Simulation summary

α-tungsten diphosphide, Cd-on-W substitution (Cd_W), 1-in-12 replacement by r²SCAN -> lattice constant a 8.568 angstrom, lattice parameter b 3.225 angstrom, lattice constant c 7.491 angstrom, average nearest-neighbor distance at the 11-coordinate dopant site 2.829 angstrom, per-atom volume change ΔV/V_0 2.290 %
kesterite copper zinc tin sulphide, C-on-S substitution (C_S), 1-in-16 replacement by r²SCAN -> lattice constant a 5.379 angstrom, lattice constant c 10.68 angstrom, average nearest-neighbor distance at the 4-coordinate dopant site 1.983 angstrom, per-atom volume change ΔV/V_0 -2.570 %
YScIn2N4 (space group P21/m), Zr substituting for Y, 1 in 4 by r²SCAN -> lattice constant a 5.696 angstrom, lattice parameter b 3.306 angstrom, lattice constant c 10.95 angstrom, average nearest-neighbor distance at the 6-coordinate dopant site 2.293 angstrom, per-atom volume change ΔV/V_0 -0.898 %
Ca4Ir (space group Pm-3m), Co substituting for Ir, 1 in 8 by r²SCAN -> lattice constant a 5.588 angstrom, average nearest-neighbor distance at the 6-coordinate dopant site 2.793 angstrom, per-atom volume change ΔV/V_0 -0.313 %
Mg2SnSiN4 (space group I-4, No. 82), Al-on-Si substitution (Al_Si), -1.5% biaxial strain in the (001) plane, 1/4 doping by GGA-PBEsol -> lattice constant a 4.642 angstrom, lattice constant c 9.103 angstrom, average nearest-neighbor distance at the 4-coordinate dopant site 1.880 angstrom, per-atom volume change ΔV/V_0 1.434 %
InAl2As3 (space group Cc) by r²SCAN -> lattice constant a 7.112 angstrom, lattice parameter b 12.35 angstrom, lattice constant c 7.108 angstrom
Bi2Ge3O9 (space group P63/m), Fe substituting for Ge, 1 in 6 by HSE06 -> lattice constant a 7.092 angstrom, lattice constant c 9.930 angstrom, average nearest-neighbor distance at the 4-coordinate dopant site 1.775 angstrom, per-atom volume change ΔV/V_0 0.212 %
FeCoSi (space group Pnma, No. 62) by GGA-PBEsol -> lattice constant a 4.799 angstrom, lattice parameter b 3.715 angstrom, lattice constant c 7.032 angstrom [lab value: a = 4.942, b = 3.776, c = 7.172 Å (powder, Guinier X-ray diffraction, on the paper's own axes)]